Ba$_2$CaN$_2$ in I4/mmm; r²SCAN; atomic volume: 25.9 Å3/atom
Nb, under 6 GPa; r²SCAN; atomic volume: 17.5 Å3/atom; vs experiment: Nb (Im-3m) at ambient pressure: volume = 18.56 Å³/atom (diffraction)
InAl$_2$SbAs$_2$ in I-4m2; GGA-PBE; elastic stiffness constant C$_{13}$: 40.20 GPa; elastic stiffness constant C$_{33}$: 82.77 GPa; elastic stiffness constant C$_{44}$: 39.57 GPa; Poisson's ratio (Voigt–Reuss–Hill average): 0.261; Vickers hardness (empirical model): 4.681 GPa; polycrystalline P-wave velocity: 4.655 km/s
GeC in R-3m, -2.4% biaxial strain in the (0001) plane; PBEsol on HSE06 bands + SOC; μ$_n$ (directional avg., T = 300 K): 589.3 cm² V⁻¹ s⁻¹; average in-plane electron mobility at room temperature (strain plane): 503.0 cm² V⁻¹ s⁻¹
NiPd in I4$_1$/amd; PET-OMat-S (machine-learned potential); elastic stiffness constant C$_{44}$: 80.78 GPa; Poisson's ratio (Voigt–Reuss–Hill average): 0.357
ScAlN$_2$ in P3m1, lattice parameters set to ScGaN$_2$ values; r²SCAN; hole eff. mass (directional harmonic avg.): 3.364 m₀
graphite (C) in P6$_3$/mmc, biaxial ε$_∥$ = +0.5%, (0001) plane; optB88-vdW; atomic volume: 8.9 Å3/atom; vs experiment: unstrained C (P63/mmc): volume = 8.82 Å³/atom (diffraction)
Ti$_3$CdC in Pm-3m; PET-OMat-S (machine-learned potential); lowest Γ-point phonon frequency excluding acoustic modes (imaginary reported as negative): 154.6 cm-1
Cu$_2$RhAg in P3m1; r²SCAN; atomic volume: 13.6 Å3/atom
TaAlRu$_2$ in P4/mmm; GGA-PBEsol (remark: without LO-TO splitting); highest optical phonon frequency at Γ: 365 cm-1
Ge$_2$STe in R3m, +1% (0001) biaxial strain, out-of-plane dimension fixed; GLLB-SC; effective mass of electrons: 0.32 m₀
wurtzite ZnS, uniaxial strain ∥ [0001]: +1%; PW91 (remark: without LO-TO splitting); highest optical phonon frequency at Γ: 322 cm-1; vs experiment: unstrained ZnS (F-43m): highest zone-centre phonon = 276.9 cm⁻¹ (inelastic neutron scattering at room temperature)